Within DFT (PBEsol), the sodium iron zirconium oxide NaFeZr2O6 (No. 38) (remark: not the ground state; doubtful) is found to have a m_e* of 4.19 m_0.
Within GFN1-xTB (tight binding), Ga5B2N7 (No. 160) is found to have a V/N of 10.6 Å³ per atom.
AuNi2Sn intermetallic (No. 187) was studied in SevenNet-l3i5 (machine-learned potential), where its G_VRH equals 22.71 GPa, its Young's modulus (Voigt–Reuss–Hill average) equals 64.67 GPa, its elastic stiffness c11 equals 166.1 GPa, its elastic stiffness c12 equals 151.1 GPa, its elastic stiffness c13 equals 113.1 GPa and its elastic stiffness c33 equals 188.2 GPa.
Within DFT (PBE), Mg2Zn3S4Se (No. 160) (+3% equibiaxial strain in (0001)) is found to have a harmonic average of the effective mass of holes over crystal directions of 0.433 m_0.
layered perovskite Sr2Nb2O7 (No. 36) was studied in DFT (PBEsol), where its calculated E_g equals 2.64 eV. In experiments on Sr2Nb2O7 (Cmc21), the band gap is 3.9 eV (layered perovskite).
Within DFT (LDA), CdSnPCl (No. 156) is found to have a V/N of 22.3 Å³ per atom.
Within PET-OMat-S (machine-learned potential), the nickel indium bismuth antimonide Ni6In2BiSb (No. 25) is found to have a bulk elastic modulus of 117 GPa.
Within DFT (r2SCAN), the thorium bismuth selenide ThBiSe (No. 129) is found to have a V/N of 28.4 Å³ per atom.
Within DFT (PBEsol), the nickel bismuth antimonide Ni4Bi3Sb (No. 164) (P-3m1 ordered phase, 25% dissimilar pairs) is found to have a V/N of 18.4 Å³ per atom.
the barium tantalum telluride BaTaTe3 (No. 194) was studied in PET-OMAD-S (machine-learned potential), where its V/N equals 30.6 Å³ per atom.
Within DFT (r2SCAN), PbVO2S (P4/mmm) (at 9 GPa) is found to have an electronic DOS in a window of about ±0.2 eV centered on the Fermi energy of 0.255 states/eV per atom, a spin polarisation in the vicinity of the Fermi level of 84.61 % and a largest on-site spin moment of 1.136 μ_B.
CaF2-type NiSi2 (-1.5% equibiaxial strain in (001)) was studied in GFN1-xTB (tight binding), where its E(ε) − E(0) equals -1.349 meV/atom and its avg. in-plane stress (+ = tension) equals 0.542 GPa.
the tantalum vanadium sulfide TaVS5 (No. 6) (external pressure of 6 GPa) was studied in DFT (PBEsol), where its unit-cell parameter a equals 4.522 Å, its lattice constant b equals 3.702 Å, its cell parameter along the c axis equals 7.319 Å, its density equals 5.322 g/cm^3, its mean nearest-neighbour (NN) spacing equals 2.286 Å and its min. S–1NN distance equals 2.233 Å.
HfZr2TiSe8 (R3m) (at 4 GPa) was studied in optB86b-vdW (remark: doubtful: the average over energy may be far from the value at the Fermi level itself, and can even change the other way), where its electronic DOS in a window of about ±0.4 eV centered on the Fermi energy equals 0.406 states/eV per atom.
Within WC, rock salt TlI (-0.5% equibiaxial strain in (001)) is found to have a V/N of 39.8 Å³ per atom. In the lab, unstrained TlI (Pm-3m) shows a volume of 36.99 Å³/atom (diffraction).
Within HSE06@PBE, the potassium sodium oxide KNaO (No. 216) (external pressure of 15 GPa) is found to have a calculated E_g of 4.06 eV.
Within DFT (PBEsol), Na6Cl5I (No. 65) (+0.5% equibiaxial strain in (001)) is found to have a m_e* of 0.36 m_0.
Fe3Pt4Ni5 intermetallic (No. 47) was studied in MACE-MPA-0 (machine-learned potential), where its heat of formation equals -0.19 eV per atom.
Within DFT (PBEsol), a sheet of Fe2SSe (+1.5% uniaxial strain along a shortest lattice vector) (remark: doubtful: the k-mesh, or the interpolation on it, may be too coarse) is found to have a vacuum work function of 4.53 eV.
Within DFT (PBEsol), the rubidium lithium manganese fluoride Rb2LiMnF6 (No. 225) is found to have a magnetic moment per atom of 0.40 Bohr magnetons per atom.
Within DFT (PBEsol), W2Pt intermetallic (No. 225) is found to have a V/N of 18.1 Å³ per atom.
Within PBE0@PBE, In2AlAs2Sb (No. 44) is found to have a calculated E_g (direct) of 1.327 eV.
cation-ordered wurtzite Zn3WN4 was studied in DFT (PBEsol), where its maximum first-shell W–neighbour separation r_max equals 1.885 Å.
TaAsSi (No. 153) was studied in DFT (PBEsol), where its heat of formation equals -0.32 eV per atom.